DFT results

In the lab, Tl2AgI3 (R-3) shows a volume of 34.87 Å³/atom (diffraction). At the r²SCAN+rVV10 level, Tl2AgI3 in R-3 shows a volume of 34.4 Å3/atom. At the PBE level, CsHgI3 in P4332 shows a heat of formation of -0.81 eV atom⁻¹. At the r²SCAN+U level, Cs3NiO2(O2)2 in P1 shows a heat of formation of -1.11 eV atom⁻¹. According to r²SCAN+D4, ZrCl2 (zirconium(II) chloride) in P-1 has a magnetization M of 0.00 Bohr magnetons per atom. In experiments on Li3MnN2 (cubic, CaF2-type superstructure), the density is 3.07 g/cm³ (X-ray diffraction). According to r²SCAN, Li3MnN2 in Ibam has a ρ of 3.12 g/cm3, a cohesive energy of 3.53 eV atom⁻¹ and a N(E_F) of 0.058 per eV per atom. According to PBE, UFeSi2 in P21/m has a volume of 15.9 Å3/atom. At the r²SCAN+rVV10 level, Lu8B18O27Cl24 in P3 shows a volume of 17.8 Å3/atom. At the DD-RSH-CAM with spin-orbit coupling level, Tl2SeCl4 in P4/mmm shows a calculated band gap of 3.79 eV. At the HSE06 level, KLiWO4 in P63 shows a volume of 18.1 Å3/atom. According to PBE, CoNbCl6 in Fdd2 has a heat of formation of -1.07 eV atom⁻¹. At the r²SCAN+rVV10 level, Ba2Rh4GaSn in P-3m1 shows a magnetization M of 0.00 Bohr magnetons per atom. In experiments on S (Fddd), the volume is 25.76 Å³/atom (298 K, diffraction). According to r²SCAN+rVV10, S in P3121 has a volume of 24.7 Å3/atom. At the HSE06 level, BiRhTe in P213 shows a bulk modulus calculated with the HSE06 hybrid functional of 109 GPa, a G_HSE06 of 65 GPa and an elastic modulus E at the HSE06 level of 163 GPa. According to Slack's formula on PBEsol's elastic constants, KVMoO6 in Cm has a lattice thermal conductivity estimated with the Slack equation at room temperature of 2.1 W/(m K). At the r²SCAN level, Li4GdLuIn2 in P4/mmm shows a magnetization M of 0.00 Bohr magnetons per atom. At the PBE level, CuBeP in F-43m shows a magnetization M of 0.00 Bohr magnetons per atom. According to optB86b-vdW, Au3I2Br in C2/m has a volume of 31.9 Å3/atom. According to r²SCAN, NaTi2Se2S in P-3m1 has a volume of 18.9 Å3/atom. According to r²SCAN, ordered Mg0.5Cd0.5In in C2/m has a magnetization M of 0.00 Bohr magnetons per atom. At the r²SCAN level, Mg4VO5 in I4/m shows a ρ of 4.01 g/cm3, a decomposition energy (negative if stable) of 21 meV per atom and a cohesive energy of 5.38 eV atom⁻¹. At the DD-r²SCANH with spin-orbit coupling level, Na3Bi2(PO4)3 in P63/m shows a difference between the lowest direct and fundamental band gaps (E_dir − E_g) in DD-r2SCANH of 0.00 eV. According to r²SCAN, SrMnCuGe2 in I-4m2 has a ρ of 6.00 g/cm3, a decomposition energy (negative if stable) of 12 meV per atom, a cohesive energy of 3.79 eV atom⁻¹ and a N(E_F) of 0.21 per eV per atom. At the PBE level, NaIrPtB2 in Fdd2 shows a calculated band gap of 0.00 eV. At the r²SCAN level, Sr2SiS4 in Fd-3m shows a magnetization M of 0.00 Bohr magnetons per atom. At the r²SCAN level, ScCo2Al in Fm-3m shows a bulk modulus K of 162 GPa. According to r²SCANh, TaMoO4 in P2/c has a calculated band gap of 2.30 eV. At the r²SCAN+U+rVV10 level, Pb2FeWO6 in Pnma shows a largest atom-resolved magnetic moment of 3.40 Bohr magnetons, a spontaneous magnetization of 0.00 T and a lowest energy among non-FM spin configurations, referenced to FM of -5 meV per magnetic atom. According to r²SCAN+rVV10, TlFeS2 in C2/m has a calculated band gap of 1.17 eV. At the HSE06 level, chalcopyrite CuBSe2 in I-42d shows a calculated band gap of 2.40 eV. At the r²SCAN+rVV10 level, CaCoB in P4/nmm shows a volume of 16.9 Å3/atom. According to HSE06, CsRb2CuO2 in I4/mmm has a heat of formation of -0.96 eV atom⁻¹. According to r²SCAN+D4, ScCl3 (scandium(III) chloride) in P63/m has a calculated band gap of 3.58 eV.